SiO2 (P1): calculated and measured properties

### Volume
| source | value | notes |
|---|---|---|
| HSE06 | 17.13 Å³/atom | calculated |
| non-SCC DFTB (tight binding) | 16.2 Å³/atom | calculated |
| vdW-DF-cx | 16.82 Å³/atom | calculated |
| Tersoff (force field) | 18.65 Å³/atom | calculated |
| SevenNet-0 (machine-learned potential) | 17.5 Å³/atom | calculated |
| PBE | 17.4 Å³/atom | calculated |
| BKS (force field) | 17.64 Å³/atom | calculated |
| HISS | 17 Å³/atom | calculated |
| r2SCAN | 17.06 Å³/atom | calculated |
| PET-OMat-S (machine-learned potential) | 17.51 Å³/atom | calculated |
| PET-OMat-S+D3(BJ) (machine-learned potential) | 17.18 Å³/atom | calculated |
| BLYP+D4 | 17.13 Å³/atom | calculated |
| AM05 | 16.93 Å³/atom | calculated |
| PBEsol | 17.26 Å³/atom | calculated |
| expt. | 14.74 Å³/atom | diffraction |

### Density
| source | value | notes |
|---|---|---|
| HSE06 | 1.941 g/cm³ | calculated |
| PBEsol | 1.927 g/cm³ | calculated |
| PBE | 1.903 g/cm³ | calculated |
| r2SCAN | 1.949 g/cm³ | calculated |
| expt. | 2.281 g/cm³ | α-tridymite, triclinic (pseudo-orthorhombic) |